{"compound": "tetragonal SiS2", "space_group": "I-42d", "method": "CAM-B3LYP", "calculated minimum direct band gap [eV]": 7.062}
{"compound": "Pb2ZnSSe2", "space_group": "No. 164", "system": "keeping the Pb2SnSSe2 lattice", "method": "HSE06 hybrid DFT", "calculated minimum direct band gap [eV]": 0.924}
{"compound": "LiIrTe2", "space_group": "No. 164", "system": "+2.25% [11-20]/[1-100] shear strain", "method": "HSE06 hybrid DFT", "calculated minimum direct band gap [eV]": 1.014, "E_strain [meV per atom]": 1.932, "shear component of the stress tensor [GPa]": 1.268}
{"compound": "RbKO", "space_group": "No. 216", "method": "DD-PBE0", "calculated minimum direct band gap [eV]": 4.470, "median ħω of optical transitions [eV]": 10.12}
{"compound": "SrPbHf2O6", "space_group": "No. 44", "system": "keeping the BaPbHf2O6 lattice", "method": "RS-DDH+SOC", "calculated minimum direct band gap [eV]": 5.133}
{"compound": "ordered Mg0.5Cd0.5Te", "space_group": "No. 122", "method": "HSE06 hybrid DFT", "calculated minimum direct band gap [eV]": 2.374}
{"compound": "CaPdO3", "space_group": "No. 182", "method": "HSE06 hybrid DFT", "calculated minimum direct band gap [eV]": 3.560}
{"compound": "IrN2", "space_group": "No. 14", "system": "-1.2% (010) biaxial strain", "method": "HSE06 hybrid DFT", "calculated minimum direct band gap [eV]": 1.950, "E_strain [meV per atom]": 8.553, "average in-plane stress (tensile positive) [GPa]": -12.99}
{"compound": "MgZn2In2O6", "space_group": "No. 160", "system": "keeping the CdZn2In2O6 lattice", "method": "HSE06 hybrid DFT", "calculated minimum direct band gap [eV]": 2.205}
{"compound": "half-Heusler TiPtGe", "space_group": "No. 216", "method": "GW (G0W0@PBE)", "calculated minimum direct band gap [eV]": 2.208}
{"compound": "ordered In0.2Al0.8N", "space_group": "No. 82", "method": "evGW0@r²SCAN", "calculated minimum direct band gap [eV]": 4.548, "experiment": "In0.2Al0.8N (alloy, P63mc): band gap = 4.44 eV (film, in the basal plane, 300 K, spectroscopic ellipsometry)"}
{"compound": "Zn4HgTe5", "space_group": "R3m", "method": "HSE06 hybrid DFT", "calculated minimum direct band gap [eV]": 1.279, "directional harmonic mean hole mass ⟨1/m_h*⟩⁻¹ [m0]": 0.261}